Formula	Symmetry	System	Theory	Remark	Result	experiment
Al2CO	R3m	-	SevenNet-l3i5 (machine-learned potential)	-	E_f -1.15 eV per atom	-
Sn4S2TeSe	Pm, no. 6	-	rVV10	-	lattice constant a 4.697 Å; lattice constant b 4.213 Å; cell length c 11.77 Å; calculated density 5.316 g/cm3; average nearest-neighbor distance 2.737 Å; ∠(a, c) of the conventional cell 90.40 degrees	-
B2 rubidium chloride	-	-	GGA-PBEsol	without LO-TO splitting	highest optical phonon frequency at Γ 102 cm^-1	RbCl (Fm-3m): highest zone-centre phonon = 118 cm⁻¹ (film, far-infrared transmission)
ZrNbN2	P-1	-	SevenNet-0 (machine-learned potential)	-	ΔE relative to the Pmma configuration -10.16 meV per atom	-
AlBP2	P-4m2, no. 115	-	RPBE+D3	-	V/N 15.9 Å3/atom	-
Sn2Mo2S7Se	P3m1, no. 156	-	GGA-PBE	doubtful: it includes the strain energy of another functional's geometry	E_f -0.31 eV per atom	-
PtAs2 (platinum diarsenide)	C2/c, no. 15	-	GGA-PBE	-	VRH shear modulus G 47.80 GPa; Hill-averaged Young's modulus 121.4 GPa; isotropic Poisson ratio (VRH) 0.270; polycrystalline longitudinal sound velocity 4.061 km s⁻¹; isotropic aggregate V_S 2.281 km s⁻¹	-
HgTe (mercury telluride)	P6422, no. 181	-	r²SCAN	doubtful	D(E) averaged from about 0.2 eV below to about 0.2 eV above E_F 0.021 states/eV per atom	-
Pt2NBr	P-4m2, no. 115	-	GGA-PBEsol	-	single-crystal elastic constant C44 6.40 GPa; isotropic Poisson ratio (VRH) 0.434	-
Ba2CaWO6	I4/m	-3% biaxial strain in the (110) plane	vdW-DF	doubtful	directionally averaged hole effective mass (harmonic mean) 2.121 m₀	-
Sn2WCrS8	-	sheet, +4.5% biaxial strain in its plane	optB86b-vdW	doubtful	vacuum work function 4.06 eV	-
InGaAlSb3	Imm2	-	PET-OMat-S (machine-learned potential)	-	V/N 32.2 Å3/atom	-
GaMo	P213, no. 198	-	GGA-PBEsol	-	D(E) averaged from about 0.2 eV below to about 0.2 eV above E_F 0.705 states/eV per atom	-
InNbO4 (indium niobate)	Cmmm, no. 65	-	DFT-LDA	-	theoretical electronic band gap 1.92 eV	-
ZrNiSi2	Pmn21	-	MACE-MPA-0 (machine-learned potential)	-	lowest Γ-point phonon frequency excluding acoustic modes (imaginary reported as negative) 109.0 cm^-1	-
Ta3Nb4N7	I4/mmm	I4/mmm order with 57% unlike pairs	GGA-PBE	-	E_f -0.97 eV per atom	-
SrGeO3	R32	at 15 GPa	MACE-MPA-0 (machine-learned potential)	-	lowest Γ-point phonon frequency excluding acoustic modes (imaginary reported as negative) -66.65 cm^-1	-
Ruddlesden–Popper TiLaKO4	-	(001) plane strained biaxially by +1%	GGA-PBEsol	-	strain energy per atom 1.337 meV per atom; mean biaxial stress (tension positive) 1.665 GPa	-
BaSb2	P21/m, no. 11	-2.4% axial strain in the [001] direction	GGA-PBEsol	-	maximum first-shell Sb–neighbour separation r_max 2.951 Å; average transverse strain 0.703 %	-
In2B3N5	Fmm2, no. 42	1.5 GPa	vdW-DF-cx	-	V/N 11.0 Å3/atom	-
MoP	P-6m2	-	DFT-LDA	-	D(E) averaged from about 0.2 eV below to about 0.2 eV above E_F 0.382 states/eV per atom; average Fermi velocity 6.347 10⁵ m/s	-
Al2NaKTe4	I422, no. 97	-	r²SCAN	-	single-crystal elastic constant C33 71.33 GPa; single-crystal elastic constant C44 12.87 GPa; isotropic Poisson ratio (VRH) 0.256; polycrystalline longitudinal sound velocity 3.091 km s⁻¹; isotropic aggregate V_S 1.771 km s⁻¹; Debye temperature from elastic constants 186.1 K	-
HfNb4N5	Immm	-	PET-MAD-S 1.6 (machine-learned potential)	without LO-TO splitting	highest optical phonon frequency at Γ 598 cm^-1	-
CuCo2Ge2	Pmma	-0.8% biaxial strain in the (100) plane	MACE-MPA-0 (machine-learned potential)	-	strain energy per atom 1.593 meV per atom; mean biaxial stress (tension positive) -2.503 GPa	-